Computed values

| Crystal | Symmetry | System | measured | Method | Remark | Result |
|---|---|---|---|---|---|---|
| trigonal In2AlAs3 | #156 | - | - | SevenNet-l3i5+D3(BJ) (machine-learned potential) | - | Hill-averaged shear modulus G_H 23.75 GPa; Young's modulus E in the Hill approximation 62.86 GPa; C11 95.10 GPa; C12 42.68 GPa; C13 39.22 GPa; C33 102.1 GPa |
| hexagonal WSTe | #187 | - | - | PBE+D3(BJ) | doubtful: the gap is so narrow that the bands may be crossed or inverted | theoretical VBM–CBM gap 0.02 eV |
| rhombohedral NaY2FeO6 | #148 | +1.5% uniaxial strain along [0001] | - | r2SCAN | - | net magnetic moment μ 0.30 μ_B/atom |
| CuAu-ordered CuInTe2 | P-4m2 | at 2 GPa | CuInTe2 (I-42d) at ambient pressure: volume = 29.33 Å³/atom (diffraction) | r2SCAN+D4 | - | volume per atom 28.9 Å³/atom |
| rhombohedral ordered Sn0.1Si0.4Ge0.5 | #160 | - | - | PBEsol | - | ΔH_f 0.05 eV atom⁻¹ |
| rhombohedral YSc3Al4N8 | #166 | - | - | PET-MAD-S 1.6+D3(BJ) (machine-learned potential) | - | C44 154.0 GPa; Poisson's ratio ν_H in the Hill approximation 0.198; speed of sound (longitudinal, polycrystalline) 9.691 km s⁻¹; speed of sound (shear waves, polycrystal) 5.946 km s⁻¹; elastic Debye temperature θ_D 905.2 K |
| Sr2CoB2O6 | P21/c | - | - | PBE+U | - | unit-cell parameter a 5.905 angstrom; unit-cell edge length b 8.867 angstrom; cell length c 6.157 angstrom; cell angle beta (conventional cell) 117.4 deg |
| monoclinic ZrHfSiGe | #6 | - | - | revPBE | doubtful: it includes the strain energy of another functional's geometry | ΔH_f -0.75 eV atom⁻¹ |
| orthorhombic HgGa2As2 | #65 | - | - | r2SCAN | - | ΔH_f 0.12 eV atom⁻¹ |
| hexagonal ordered Si0.5Ge0.5 | #187 | - | - | HSE06 | - | theoretical lowest direct bandgap 0.751 eV |
| α-Sn | #227 | - | C11 = 69.1 GPa (α (diamond cubic)), C12 = 29 GPa (diamond), C44 = 36.2 GPa (inelastic neutron scattering); Sn (I41/amd): shear modulus = 20.8 GPa; Sn (body-centred tetragonal, I41/amd): Young's modulus = 55 GPa | PBEsol | - | DOS near E_F (about ±0.2 eV) 0.069 states/eV per atom; Hill-averaged shear modulus G_H 22.16 GPa; Young's modulus E in the Hill approximation 56.53 GPa; C11 62.45 GPa; C12 31.69 GPa; C44 28.31 GPa |
| HfZrNb2O8 | P2 | - | - | LDA | - | theoretical VBM–CBM gap 0.00 eV |